{"formula": "Al₂CO", "sg": "I-42d, No. 122", "xc": "PET-OMAD-S (machine-learned potential)", "cell volume per atom [Å³/atom]": 11.2}
{"formula": "Sr4Au4As3P", "sg": "Imm2", "xc": "HSE", "remark": "without LO-TO splitting", "ω_max(Γ) [cm^-1]": 307}
{"formula": "AlSiCN", "sg": "P3m1, No. 156", "case": "(0001)-plane biaxial strain: +2.4%, cell clamped out of plane", "xc": "CHGNet 0.3.0+D3(BJ) (machine-learned potential)", "strain energy [meV atom⁻¹]": 15.46, "⟨σ_∥⟩ (tension positive) [GPa]": 8.992}
{"formula": "Ga₆AlAsSb₆", "sg": "Imm2, No. 44", "case": "+1% uniaxial strain parallel to [100]", "xc": "HSE", "calculated E_gap [eV]": 0.91}
{"formula": "Hf2ZrGa3Al6", "sg": "Fmmm", "case": "+0.8% biaxial strain in the (001) plane", "xc": "PET-MAD-S 1.6 (machine-learned potential)", "remark": "without LO-TO splitting", "ω_max(Γ) [cm^-1]": 309}
{"formula": "CaMg₃Si₂", "sg": "Pn-3m, No. 224", "xc": "r²SCAN", "ρ_calc [g/cm³]": 1.968, "mean nearest-neighbor separation [angstrom]": 2.851, "a-axis lattice constant [angstrom]": 6.584, "mean nearest-neighbour (NN) distance of magnesium for a coordination number of 4 [angstrom]": 2.851, "mean nearest-neighbour (NN) distance of calcium for a coordination number of 4 [angstrom]": 2.851}
{"formula": "In₂Te₅", "sg": "C2/m, No. 12", "case": "+0.75% uniaxial strain parallel to [010]", "xc": "DFT-LDA", "calculated E_gap [eV]": 0.53}
{"formula": "Sn₂S₃", "sg": "C2/m, No. 12", "xc": "DFT-LDA", "density of states within about 0.4 eV of the Fermi energy [states/eV per atom]": 0.334}
{"formula": "PbSn₃S₄", "sg": "Cmmm, No. 65", "xc": "SOGGA11", "cell volume per atom [Å³/atom]": 23.7}
{"formula": "Te₂Se", "sg": "R3m, No. 160", "case": "-2% (0001) biaxial strain", "xc": "r2SCAN0", "calculated E_gap [eV]": 1.38}
{"formula": "B1 InN", "case": "uniaxial ε_[110] = +3%, ε_⊥ = 0", "xc": "r²SCAN", "wavenumber of the lowest-lying optical phonon at the Brillouin zone centre (negative if imaginary) [cm^-1]": 227.2}
{"formula": "NbWIr₂", "sg": "Pmmm, No. 47", "xc": "AM05", "cell volume per atom [Å³/atom]": 15.0}
{"formula": "CaAu₂InS₄", "sg": "I-42m, No. 121", "xc": "GGA-PBEsol", "density of states within about 0.2 eV of the Fermi energy [states/eV per atom]": 0.147}
{"formula": "Pb4SnTe5", "sg": "R-3m", "xc": "GGA-PBEsol", "cell volume per atom [Å³/atom]": 33.0}
{"formula": "Cd₂Pb₂SeTe₃", "sg": "P3m1, No. 156", "xc": "HSE", "calculated E_gap [eV]": 1.83}
{"formula": "beta-AgAlO₂", "xc": "DFT-LDA", "formation enthalpy [eV atom⁻¹]": -2.07}
{"formula": "In3Al2P2As3", "sg": "R3m", "case": "+1% biaxial strain in the (0001) plane, other dimensions held", "xc": "r²SCAN", "calculated E_gap [eV]": 0.86}
{"formula": "Ti₆HfNb₂In₃", "sg": "Cmmm, No. 65", "case": "(001)-plane biaxial strain: +2.4%, cell clamped out of plane", "xc": "r²SCAN", "wavenumber of the lowest-lying optical phonon at the Brillouin zone centre (negative if imaginary) [cm^-1]": 31.73}
{"formula": "wurtzite GaP", "case": "+3% (11-20) biaxial strain", "xc": "r²SCAN", "remark": "without LO-TO splitting", "ω_max(Γ) [cm^-1]": 349, "experimental value": "unstrained GaP (zinc blende, F-43m): highest zone-centre phonon 367 cm⁻¹ (Raman spectroscopy)"}
{"formula": "NbNi₂Cu", "sg": "I4/mmm, No. 139", "xc": "MACE-MPA-0 (machine-learned potential)", "cell volume per atom [Å³/atom]": 12.8}
{"formula": "SbPTeSe₂", "sg": "Cm, No. 8", "xc": "HSE06+D3(BJ)", "calculated direct gap E_g,dir [eV]": 0.412}
{"formula": "In₄Al₃P₆As", "sg": "Cm, No. 8", "xc": "r2SCAN+D3(BJ)-ATM", "direction-averaged hole mass m_h (harmonic mean) [mₑ]": 0.267}
{"formula": "Sc2InAlN4", "sg": "R-3m", "xc": "MS1", "formation enthalpy [eV atom⁻¹]": -1.16}
{"formula": "Al₃InO₄Cl₄", "sg": "Fmm2, No. 42", "xc": "r2SCAN+D4", "remark": "doubtful: it includes the strain energy of another functional's geometry", "formation enthalpy [eV atom⁻¹]": -2.42}
{"formula": "Sr₂AgO₂I", "sg": "R-3m, No. 166", "xc": "EV93", "calculated E_gap [eV]": 3.24}
{"formula": "In₄Al₂As₃Sb₃", "sg": "P3m1, No. 156", "xc": "r²SCAN", "remark": "without LO-TO splitting", "ω_max(Γ) [cm^-1]": 314}
{"formula": "TlAgTe", "sg": "P-6m2, No. 187", "xc": "r²SCAN", "cell volume per atom [Å³/atom]": 31.0, "experimental value": "TlAgTe (Pnma): volume 27.63 Å³/atom (diffraction)"}
{"formula": "Pt₂CdAl", "sg": "P4/mmm, No. 123", "xc": "r²SCAN", "calculated E_gap [eV]": 0.00}
{"formula": "Ba₂LaTaO₆", "sg": "I4/m, No. 87", "xc": "HSE", "cell volume per atom [Å³/atom]": 16.1}
{"formula": "YPb₂BiO₆", "sg": "C2/m, No. 12", "xc": "GGA-PBEsol", "remark": "doubtful", "direction-averaged hole mass m_h (harmonic mean) [mₑ]": 1.328}
{"formula": "Sc2Co3Ga", "sg": "R-3m", "case": "+0.5% uniaxial strain along [1-100]", "xc": "HSE", "density of states within about 0.2 eV of the Fermi energy [states/eV per atom]": 0.454, "strain energy [meV atom⁻¹]": 0.141, "tension-positive uniaxial stress [GPa]": 0.730}
{"formula": "ScAlN₂", "sg": "R-3m, No. 166", "case": "uniaxial ε_[11-20] = -2.4%, ε_⊥ = 0", "xc": "HSE", "calculated direct gap E_g,dir [eV]": 3.831}